DFT results

Crystal, Space group, Case, experimental value, Method, Remark, Result
monoclinic MnNPV, Cc, +0.8% biaxial strain in the (001) plane, -, LDA, -, strain-induced change in total energy 0.995 meV atom⁻¹; average in-plane stress (σ_xx + σ_yy)/2 (tensile > 0) 1.923 GPa
trigonal LaLuO₃, P3m1, "+1.5% biaxial strain in the (0001) plane, other dimensions held", "LaLuO3 (Pnma): optical gap 5.6 eV (at an unstated temperature, on a single crystal)", PBE, -, "calculated direct gap E_g,dir 3.698 eV"
tetragonal Na₄O₄Ru, I4/m, -, -, PBE, -, average volume per atom 13.7 Å^3/atom
hcp Re, P63/mmc, +2% biaxial strain in the (11-20) plane, -, EAM (force field), -, lowest optical phonon frequency at Γ (imaginary shown as negative) 120.2 1/cm
SnC3, P-4m2, -0.8% uniaxial strain along [001], -, PBE0@PBE, -, "calculated direct gap E_g,dir 2.131 eV"
antifluorite Mg₂Pb, -, at 6 GPa, -, HSE06, -, "calculated direct gap E_g,dir 1.368 eV"
cubic O₃SrTi, -, -1% biaxial strain in the (001) plane, "unstrained O3SrTi (cubic perovskite, Pm-3m): smallest direct gap 3.77 eV (single crystal, 300 K, spectroscopic ellipsometry)", r²SCAN, -, "calculated direct gap E_g,dir 2.745 eV"
orthorhombic AsClV, Amm2, -, -, rVV10, -, net magnetic moment μ 0.00 μB per atom
hexagonal GaO₇PSr₃, P6₃mc, -, -, PBE0@PBE, -, "calculated direct gap E_g,dir 5.367 eV"
tetragonal CoGa₂Mn, I4/mmm, -0.75% uniaxial strain along [001], -, PBEsol, -, mean transverse strain ε_trans 0.286 %
NbSSeSn₂Te₄, -, 2D sheet, -, revPBE, doubtful, electronic density of states near the Fermi level (within about 0.2 eV) 0.263 states/eV per atom
rhombohedral Al₂AsSb, R3m, -1.5% biaxial strain in the (0001) plane, -, MACE-MPA-0 (machine-learned potential), without LO-TO splitting, maximum zone-center phonon frequency (no LO-TO splitting) 340 1/cm
Co2Te3O9, P63/m, -, -, PBE+U, -, maximum site-projected spin moment 3.080 μ_B
beta-N₄Si₃, -, -2% uniaxial strain along [1-100], -, PBE, -, lowest optical phonon frequency at Γ (imaginary shown as negative) 169.6 1/cm
orthorhombic Cd₂Mg₂SSeTe₂, Pmm2, -, -, PET-OMat-S (machine-learned potential), -, lowest optical phonon frequency at Γ (imaginary shown as negative) 35.88 1/cm
In2Ga2P3As, R3m, -, -, PBEsol, -, calculated band gap 0.17 eV